Q: What does TPSS give for WNi3Zn2 (space group P4/mmm, no. 123)?
A: The electronic density of states near the Fermi level (within about 0.2 eV) is 0.530 states/eV per atom.

Q: What does MS-B86bl give for HfTiZnIn (space group P4mm, no. 99) (biaxial ε∥ = +2.4%, (001) plane)?
A: The electronic density of states near the Fermi level (within about 0.2 eV) is 0.928 states/eV per atom, the average vF is 2.579 10⁵ m/s, the energy difference ΔE with respect to the unstrained lattice is 5.397 meV per atom and the average in-plane stress (tensile positive) is 2.032 GPa.

Q: What does BLYP give for Au2Al (space group Fm-3m, no. 225)?
A: The electronic density of states near the Fermi level (within about 0.2 eV) is 0.370 states/eV per atom and the average vF is 11.98 10⁵ m/s.

Q: What does r2SCAN+SOC give for Nb3Ni2 (space group I4/mmm, no. 139)?
A: The electronic density of states near the Fermi level (within about 0.2 eV) is 0.875 states/eV per atom.

Q: What does r²SCAN give for NiAuAl2 (space group P3m1, no. 156)?
A: The electronic density of states near the Fermi level (within about 0.2 eV) is 0.403 states/eV per atom, the average vF is 6.256 10⁵ m/s, the free-carrier plasma energy averaged over all directions is 6.359 eV, the intraband plasma frequency ωp (E ∥ ab) is 6.150 eV, the unscreened plasma frequency along c is 6.756 eV and the (ρλ)_avg over directions is 10.03 10⁻¹⁶ Ω m².

Task: estimate the r2SCAN+rVV10 result for PdCoO2 delafossite (at a pressure of 7.5 GPa).
Answer: electronic density of states near the Fermi level (within about 0.2 eV) 0.109 states/eV per atom, free-carrier plasma energy averaged over all directions 3.963 eV, intraband plasma frequency ωp (E ∥ ab) 4.851 eV, (ρλ)_avg over directions 22.68 10⁻¹⁶ Ω m², ab-plane ρ × λ 15.14 10⁻¹⁶ Ω m² and ρ × λ parallel to the c axis 6381 10⁻¹⁶ Ω m²
As measured, PdCoO2 (R-3m) has a plasma energy of 4.13 eV (in the basal plane, at 295 K, from the optical conductivity, on a single crystal). As measured, PdCoO2 (R-3m) at ambient pressure has a plasma energy of 4.09 eV (single crystal, in the basal plane, Drude fit to the optical conductivity).

Q: What does WC give for Hf2Mo (space group Cmcm, no. 63) (uniaxial [010] strain of +1%)?
A: The electronic density of states near the Fermi level (within about 0.2 eV) is 1.151 states/eV per atom.

Task: estimate the r2SCAN+rVV10 result for PtGe2 (space group Pnnm, no. 58).
Answer: electronic density of states near the Fermi level (within about 0.2 eV) 0.345 states/eV per atom

Task: estimate the GGA-PBEsol result for MgLaNi2Ge2 (space group P-3m1, no. 164).
Answer: electronic density of states near the Fermi level (within about 0.2 eV) 0.646 states/eV per atom, Hill-averaged shear modulus GH 54.81 GPa, E_Hill 139.9 GPa, second-order elastic constant C11 199.8 GPa, second-order elastic constant C12 69.15 GPa and second-order elastic constant C13 62.14 GPa

Task: estimate the r2SCAN-L result for TiAs (space group P63/mmc, no. 194) (at a pressure of 2.5 GPa).
Answer: electronic density of states near the Fermi level (within about 0.2 eV) 0.490 states/eV per atom

Task: estimate the rVV10 result for ZrSnS3Te (space group P3m1).
Answer: electronic density of states near the Fermi level (within about 0.2 eV) 0.162 states/eV per atom

Q: What does optB88-vdW give for Cu2HgSnSe2Te2 (space group Fmm2, no. 42) (uniaxial [010] strain of -0.5%)?
A: The electronic density of states near the Fermi level (within about 0.2 eV) is 0.133 states/eV per atom, the energy difference ΔE with respect to the unstrained lattice is 0.077 meV per atom and the uniaxial stress (+ tensile, − compressive) is -0.217 GPa.

Q: What does LDA (VWN) give for epsilon-Fe2N-type V2C?
A: The electronic density of states near the Fermi level (within about 0.2 eV) is 0.554 states/eV per atom.

Task: estimate the HSE result for Ta7Mo (space group Cmmm, no. 65) (biaxial ε∥ = -1.6%, (010) plane).
Answer: electronic density of states near the Fermi level (within about 0.2 eV) 0.953 states/eV per atom, energy difference ΔE with respect to the unstrained lattice 8.031 meV per atom and average in-plane stress (tensile positive) -5.060 GPa

Task: estimate the HSE result for Cu4Bi (space group I4/m, no. 87).
Answer: electronic density of states near the Fermi level (within about 0.2 eV) 0.233 states/eV per atom, second-order elastic constant C11 110.2 GPa, second-order elastic constant C12 65.84 GPa, second-order elastic constant C13 86.12 GPa, second-order elastic constant C33 93.52 GPa and second-order elastic constant C44 27.04 GPa

Q: What does r²SCAN give for CdCu3O4 (space group R3m, no. 160)?
A: The electronic density of states near the Fermi level (within about 0.2 eV) is 0.934 states/eV per atom.

Task: estimate the SOGGA result for CuZnAs (space group P63mc, no. 186).
Answer: electronic density of states near the Fermi level (within about 0.2 eV) 0.092 states/eV per atom

Q: What does r2SCAN-L give for VFe3 (space group Pm-3m) (-0.5% uniaxial strain along [111]) (remark: doubtful)?
A: The electronic density of states near the Fermi level (within about 0.2 eV) is 1.007 states/eV per atom, the average vF is 2.300 10⁵ m/s, the spin polarisation near the Fermi level is -83.08 %, the maximum site-projected spin moment is 2.146 Bohr magnetons, the energy difference ΔE with respect to the unstrained lattice is -0.514 meV per atom and the uniaxial stress (+ tensile, − compressive) is 1.302 GPa.

Q: What does TPSS give for ZrRh2Li (space group P4/mmm, no. 123)?
A: The electronic density of states near the Fermi level (within about 0.2 eV) is 0.459 states/eV per atom and the average vF is 5.028 10⁵ m/s.

Q: What does rMS-RPBEl give for NbPd2 (space group I4/mmm, no. 139)?
A: The electronic density of states near the Fermi level (within about 0.2 eV) is 0.603 states/eV per atom and the average vF is 3.646 10⁵ m/s.

Task: estimate the GGA-PBEsol result for Ba2YZrO6 (space group C2/m) (+2.4% biaxial strain in the (001) plane).
Answer: electronic density of states near the Fermi level (within about 0.2 eV) 1.052 states/eV per atom, energy difference ΔE with respect to the unstrained lattice 9.977 meV per atom and average in-plane stress (tensile positive) 4.306 GPa

Task: estimate the M06-SX result for YPt2Cu (space group I4/mmm, no. 139).
Answer: electronic density of states near the Fermi level (within about 0.2 eV) 0.227 states/eV per atom and average vF 9.246 10⁵ m/s

Q: What does r2SCAN+SOC give for α-TiAu (+2.4% [001] uniaxial strain, lateral dimensions fixed)?
A: The electronic density of states near the Fermi level (within about 0.2 eV) is 0.511 states/eV per atom, the average vF is 4.345 10⁵ m/s, the energy difference ΔE with respect to the unstrained lattice is 6.275 meV per atom and the uniaxial stress (+ tensile, − compressive) is 4.797 GPa.

Q: What does r²SCAN give for luzonite Cu3AsS4 (uniaxial [100] strain of +2%)?
A: The electronic density of states near the Fermi level (within about 0.2 eV) is 0.081 states/eV per atom, the energy difference ΔE with respect to the unstrained lattice is 1.400 meV per atom and the uniaxial stress (+ tensile, − compressive) is 1.222 GPa.